Crystal; Symmetry; Case; Theory; Volume per atom [Å3/atom]; experimental value
In₈Bi₃P₅; I4̄m2, No. 119; -; GGA-PBEsol; 29.7; -
SrLaPd₆Au₄; Immm, No. 71; -; r²SCAN; 19.6; -
HfNiGe; Pnma, No. 62; -; GGA-PBEsol; 14.9; -
Sc4AuIn3; P4/mmm; -; HSEsol; 20.8; -
HfCoGa₅; P4/mmm, No. 123; -; PET-OMat-S (machine-learned potential); 16.2; -
TiNbSb; I4/mmm, No. 139; -; PET-MAD-S 1.6 (machine-learned potential); 19.4; -
BaRhCoAs₂; I4̄m2, No. 119; -; PET-OMat-S (machine-learned potential); 21.0; -
Mg₂Cd₄S₃Se₃; P3m1, No. 156; -; PET-MAD-S 1.6 (machine-learned potential); 26.2; -
CdO; Pm-3n; -; r²SCANh; 20.1; CdO (Fm-3m): volume 12.94 Å³/atom (diffraction)
Lu₂IrNi₃; R3̄m, No. 166; -; r²SCAN+rVV10; 14.9; -
YTaN₂O; Fmm2, No. 42; -; DFT-LDA; 11.9; -
VGa; Cmcm; +1.5% biaxial strain in the (001) plane; DFT-LDA; 13.6; -
Ca3SnS4; P4/mmm; at 6 GPa; HSE; 21.7; -
Al₆SbAsTe₄; C2/m, No. 12; -; GGA-PBEsol; 22.9; -
TaNO; I4₁md, No. 109; -; MS0; 13.1; TaNO (P21/c): volume 10.66 Å³/atom (diffraction)
γ-titanium monoaluminide; -; -; SCAN; 16.0; -
In₂Al₅As₄Bi₃; R3m, No. 160; +0.8% uniaxial strain along [1-100]; MACE-MPA-0 (machine-learned potential); 28.8; -
Ca3MgSe4; P-43m; -; r²SCAN; 32.9; -
Cd₃Hg₂S₃Se₂; R3m, No. 160; -; GGA-PBEsol; 26.4; -
tetragonal TaNi₃; -; -2.4% biaxial strain in the (100) plane; EAM (force field); 11.6; unstrained TaNi3 (I4/mmm): volume 12.26 Å³/atom (diffraction)
ZrS₂Br₂; C2/m, No. 12; -; vdW-DF-C09; 25.1; -
In₂Ga₂STe₃; P3m1, No. 156; -1.5% biaxial strain in the (0001) plane; DFT-LDA; 28.8; -
V₄Pt; R3̄m, No. 166; -; PET-OMat-S (machine-learned potential); 13.7; -
Sr₂BaPbTe₄; P2/m, No. 10; -; GGA-PBEsol; 37.0; -